Computed values

1. cesium potassium vanadium bromide Cs2KVBr6 (Fm-3m), spins alternating (001) planes: DFT (LDA) net spin moment 0.00 μB/atom
2. ErPdAs2 (P4/nmm): PBEsol+DMFT (remark: not the ground state) largest lasting magnetic moment of any d shell in the paramagnetic regime 0.039 μ_B, largest unscreened (instantaneous) d-shell local moment 0.760 μ_B, mass enhancement m*/m 1.022
3. CS2 (P42/mnm), +1.5% biaxial strain in the (001) plane: r2SCAN+rVV10 theoretical energy gap 3.17 eV
4. Pb2SnZnTe4 (P4/mmm): PET-MAD-S 1.6 (machine-learned potential) (remark: without LO-TO splitting) highest-frequency Γ mode without LO–TO splitting 135 cm^-1
5. InBSbAs (Pmm2): TASK electronic DOS in a window of about ±0.4 eV centered on the Fermi energy 0.108 states/eV per atom
6. Ga2Si2O7 (C2/m): PBEsol+D3(BJ) electron effective mass 0.38 m_0
7. manganese silicide Mn3Si (Pm-3n): DFT-PBEsol spin polarization near the Fermi level 31.78 %, modulus of rigidity (Hill average) 114.6 GPa, Young's modulus (Voigt–Reuss–Hill average) 301.3 GPa, elastic constant C11 450.1 GPa, elastic constant C12 181.5 GPa, elastic constant C44 103.0 GPa
8. LaNiAl (C2/m): HISS+SOC theoretical energy gap 0.00 eV; vs observed: LaNiAl (phase not stated): band gap = 0 eV (a metal, no gap)
9. vanadium aluminum nitride V3AlN2 (P63/mmc): r2SCAN+rVV10 ΔHf -1.01 eV per atom
10. CoPt7 (Fm-3m), +2% biaxial strain in the (001) plane: PBEsol+DMFT largest lasting magnetic moment of any d shell in the paramagnetic regime 1.905 μ_B, largest unscreened (instantaneous) d-shell local moment 2.019 μ_B
11. Li2HgSiS3Se (Cm): DFT-PBEsol ΔHf -0.83 eV per atom
12. C4H10F4GeS2 (P21/c), at 1.5 GPa: r2SCAN+D3(BJ) (remark: doubtful: two programs disagree under rVV10) unit-cell parameter b 10.99 angstrom, relative volume variation -6.907 %; vs observed: C4H10F4GeS2 (P21/c): a = 7.115, b = 11.182 Å (single crystal, 120 K, single-crystal X-ray diffraction, on the paper's own axes)